Calculated properties

According to PBEsol, phenacite-type Ge3N4 has a theoretical density of 5.176 g/cm3, an average nearest-neighbor distance of 1.846 Å, a lattice parameter along the a axis of 8.094 Å, a cell parameter along the c axis of 3.098 Å and an average nearest-neighbor distance at the 4-coordinate Ge site of 1.850 Å. When it is measured, a = 8.028, c = 3.077 Å (β). When Ge3N4 (phase not stated) is measured, the density is 5.25 g/cm³ (300 K).
According to PBEsol, MoNbN2 [P3m1, trigonal] (remark: doubtful: it includes the strain energy of another functional's geometry) has a formation enthalpy of -0.93 eV atom⁻¹.
According to PBEsol, Ni6Si2Ge [P-6, hexagonal] has an electronic DOS in a window of about ±0.2 eV centered on the Fermi energy of 0.312 states/eV per atom.
At the mBJ level, macedonite (TiPbO3) ((110) in-plane biaxial strain of +2%, no out-of-plane cell relaxation) (remark: doubtful) shows a CBM effective mass of 1.19 m_0.
At the PBE level, Hg2SeTe [R3m, rhombohedral] (remark: doubtful: it includes the strain energy of another functional's geometry) shows a formation enthalpy of -0.14 eV atom⁻¹.
At the SevenNet-l3i5 (machine-learned potential) level, Mo4HfN5 [C2/m, monoclinic] (remark: without LO-TO splitting) shows a highest optical phonon frequency at Γ of 609 cm-1.
According to revTPSS, MoAs2 [C2/m, monoclinic] has an electronic DOS in a window of about ±0.2 eV centered on the Fermi energy of 0.350 states/eV per atom.
According to HSE06@PBE, CdZnSSe [P3m1] (-0.75% biaxial strain in the (0001) plane) has a theoretical electronic band gap of 1.64 eV. In experiments on Cd0.5Zn0.5S0.5Se0.5 (wurtzite, P63mc), the band gap is 2.45 eV (film, 300 K, optical transmission).
According to GW (G₀W₀@PBEsol), 2H-GaSb (under an applied pressure of 2 GPa) has a theoretical lowest direct band-gap energy E_dir of 0.668 eV. Experimentally, GaSb (P63mc) has a band gap of 0.84 eV (nanostructure, monochromated valence EELS onset).
According to GFN1-xTB (tight binding), GaIn5N6 [P3m1, trigonal] ((0001) in-plane biaxial strain of +3%) has an energy relative to the unstrained structure of 12.13 meV/atom and a half-trace of the in-plane stress tensor (compression negative) of 3.795 GPa.
According to PET-OMAD-S (machine-learned potential), BiMg [P-6m2, hexagonal] ((0001) in-plane biaxial strain of -1%) has a V/N of 26.6 Å^3/atom.
According to PBEsol, In4SbAs2P [P-42m, tetragonal] ((110) in-plane biaxial strain of -3%) has a theoretical electronic band gap of 0.00 eV.
At the MACE-MPA-0 (machine-learned potential) level, LiIn3 [Pm-3m] shows a V/N of 23.8 Å^3/atom.
According to r2SCAN, SiO2 [P6222, hexagonal] (uniaxial [1-100] strain of +1.5%) (remark: doubtful) has a harmonic average of the effective mass of holes over crystal directions of 2.463 m_0.
According to LDA, SiGe [Cm, monoclinic] (uniaxial [100] strain of -1.5%) has a distance from Si to its farthest first-shell neighbor of 2.388 Å and an avg. transverse strain ε_T of 0.357 %.
At the PBE level, cubic ZrBaO3 (remark: without LO-TO splitting) shows a highest optical phonon frequency at Γ of 483 cm-1. Experiment gives ZrBaO3 (Pm-3m) a highest zone-centre phonon of 516 cm⁻¹ (cubic perovskite, single crystal, infrared reflectivity with Kramers-Kronig analysis).
According to PET-OMat-S (machine-learned potential), In2SbAs [Ima2, orthorhombic] has a V/N of 33.1 Å^3/atom.
At the PBEsol level, Pd3AuSn2 [P-3m1] (+2% uniaxial strain along [1-100]) shows an avg. transverse strain ε_T of -0.824 %.
According to HSE06, As2S3 [C2/m, monoclinic] has a theoretical lowest direct band-gap energy E_dir of 1.578 eV. When As2S3 (phase not stated) is measured, the smallest direct gap is 2.9 eV (single crystal, optical absorption and reflectivity).
At the PET-OMat-S (machine-learned potential) level, a sheet of FeSbSe4 (remark: not the ground state) shows an average in-plane Young's modulus Y_2D of 28.89 N/m.
At the PBEsol level, CdPt2Ca [Fm-3m, cubic] shows an average Fermi velocity of 6.570 10⁵ m/s.
At the WC level, IrPdPt2Si4 [Pm, monoclinic] shows an electronic DOS in a window of about ±0.2 eV centered on the Fermi energy of 0.239 states/eV per atom.
At the LDA (VWN) level, CuSe [F-43m, cubic] shows an electronic DOS in a window of about ±0.2 eV centered on the Fermi energy of 0.776 states/eV per atom and an average Fermi velocity of 5.471 10⁵ m/s.
According to GFN1-xTB (tight binding), Sn3Si5 [P3m1, trigonal] has a lowest zone-centre optic mode frequency (negative when imaginary) of 22.49 cm-1.